According to rVV10, BiIZn in Cmcm, no. 63 (uniaxial [001] strain of +1.6%, laterally clamped) (remark: without LO-TO splitting) has an ω_max(Γ) of 174 cm^-1. At the r2SCAN meta-GGA level, GeHg₂Te₄ in I4̄, no. 82 (+3.38% shear deformation between [001] and [100]) (remark: without LO-TO splitting) shows an ω_max(Γ) of 229 cm^-1. According to HSE06 hybrid DFT, LiNi₂P₂ in I4/mmm, no. 139 ((001) biaxial strain, ε = +4.5%) (remark: without LO-TO splitting) has an ω_max(Γ) of 462 cm^-1. According to HSE06 hybrid DFT, Ga₂InSrZn in Imm2, no. 44 (remark: without LO-TO splitting) has an ω_max(Γ) of 218 cm^-1. According to PBEsol+D4, ceria (CeO2) in Fm-3m (+3% shear strain between [001] and [110]) (remark: without LO-TO splitting) has an ω_max(Γ) of 441 cm^-1. When unstrained CeO2 (cubic fluorite, Fm-3m) is measured, the highest zone-centre phonon is 464 cm⁻¹ (ceramic, 300 K, Raman scattering). According to r2SCAN meta-GGA, AgBO₂ in C2/m, no. 12 (remark: without LO-TO splitting) has an ω_max(Γ) of 1236 cm^-1. According to Stillinger-Weber (force field), CdHgS2 in R3m (at 3 GPa) (remark: without LO-TO splitting) has an ω_max(Γ) of 390 cm^-1. At the DFT (PBEsol) level, Al₂CuNiPt₂Ti₂ in P4̄m2, no. 115 (-2% [001] uniaxial strain) (remark: without LO-TO splitting) shows an ω_max(Γ) of 345 cm^-1. At the HSE06 hybrid DFT level, FeSi2 in Fm-3m (+1% biaxial strain in the (111) plane, other dimensions held) (remark: without LO-TO splitting) shows an ω_max(Γ) of 316 cm^-1. At the DFT (PBEsol) level, GeLi₂PbS₄ in I4̄2m, no. 121 (-1.2% [001] uniaxial strain) (remark: without LO-TO splitting) shows an ω_max(Γ) of 389 cm^-1. According to SOGGA, BiFTe in P6₃mc, no. 186 (remark: without LO-TO splitting) has an ω_max(Γ) of 215 cm^-1. At the r2SCAN meta-GGA level, ordered Sn₀.₂₅Si₀.₂₅Ge₀.₅ in P3m1, no. 156 (remark: without LO-TO splitting) shows an ω_max(Γ) of 390 cm^-1. According to DFT (PBEsol), Cu₄ScTiZr₆ in I4mm, no. 107 ((001) biaxial strain, ε = +1.2%) (remark: without LO-TO splitting) has an ω_max(Γ) of 248 cm^-1. According to MACE-MPA-0 (machine-learned potential), AlLuO₈Ta₂ in Imm2, no. 44 (remark: without LO-TO splitting) has an ω_max(Γ) of 823 cm^-1. At the PET-OMat-S (machine-learned potential) level, F₆MoRb in R3̄, no. 148 (remark: without LO-TO splitting) shows an ω_max(Γ) of 600 cm^-1. At the r2SCAN meta-GGA level, zinc-blende BP (-2% [110] uniaxial strain) (remark: without LO-TO splitting) shows an ω_max(Γ) of 842 cm^-1. Experimentally, unstrained BP (zinc blende, F-43m) has a highest zone-centre phonon of 794 cm⁻¹ (300 K, Raman scattering). According to r2SCAN meta-GGA, ordered Al₀.₄In₀.₆N in Imm2, no. 44 (remark: without LO-TO splitting) has an ω_max(Γ) of 720 cm^-1. According to EAM (force field), Ni₂W₃ in C2/m, no. 12 (remark: without LO-TO splitting) has an ω_max(Γ) of 238 cm^-1. At the DFT (PBEsol) level, AuScTe₂ in R3m, no. 160 (remark: without LO-TO splitting) shows an ω_max(Γ) of 241 cm^-1. According to SOGGA, PtRb₂Se₂ in Immm, no. 71 (+3.6% (100) biaxial strain, out-of-plane dimension fixed) (remark: without LO-TO splitting) has an ω_max(Γ) of 218 cm^-1. At the PET-OMat-S (machine-learned potential) level, MoO₄Zn in I4₁/a, no. 88 (at a pressure of 4 GPa) (remark: without LO-TO splitting) shows an ω_max(Γ) of 788 cm^-1. Experiment gives MoO4Zn (P2/c) at ambient pressure a highest zone-centre phonon of 878 cm⁻¹ (powder, FT-Raman). At the PET-OMAD-S (machine-learned potential) level, PPdSr in P6₃/mmc, no. 194 (remark: without LO-TO splitting) shows an ω_max(Γ) of 319 cm^-1. At the r2SCAN meta-GGA level, Pb₅SnTe₆ in P3̄1m, no. 162 (remark: without LO-TO splitting) shows an ω_max(Γ) of 108 cm^-1. At the PET-OMat-S (machine-learned potential) level, CaHg₂ in Imma, no. 74 (remark: without LO-TO splitting) shows an ω_max(Γ) of 175 cm^-1. According to PET-MAD-S 1.6 (machine-learned potential), ordered In₀.₅Al₀.₅Bi in I4̄2d, no. 122 (using the InGaBi₂ cell parameters) (remark: without LO-TO splitting) has an ω_max(Γ) of 289 cm^-1. At the SevenNet-0 (machine-learned potential) level, BaRh2Ga3 in P6/mmm (remark: without LO-TO splitting) shows an ω_max(Γ) of 209 cm^-1. At the r2SCAN meta-GGA level, As₄BeCdGe₂ in I4̄, no. 82 (-2% [001] uniaxial strain) (remark: without LO-TO splitting) shows an ω_max(Γ) of 470 cm^-1. According to DFT-LDA, SrSi2-type BaSi₂ ((111) biaxial strain, ε = +1%) (remark: without LO-TO splitting) has an ω_max(Γ) of 371 cm^-1. Measurements on BaSi2 (orthorhombic, Pnma) find a highest zone-centre phonon of 486 cm⁻¹ (film, Raman microscopy). According to DFT-LDA, H₂Mg₂O₃ in P3̄m1, no. 164 (remark: without LO-TO splitting) has an ω_max(Γ) of 3795 cm^-1. According to vdW-DF2, O₆PbRuTe in P312, no. 149 (at a pressure of 2.5 GPa) (remark: without LO-TO splitting) has an ω_max(Γ) of 600 cm^-1. According to HSE06 hybrid DFT, AuGeAs2 in C2/m (remark: without LO-TO splitting) has an ω_max(Γ) of 262 cm^-1. According to MACE-MPA-0 (machine-learned potential), C₆Si₃Ta₂Ti in P3m1, no. 156 (remark: without LO-TO splitting) has an ω_max(Γ) of 691 cm^-1.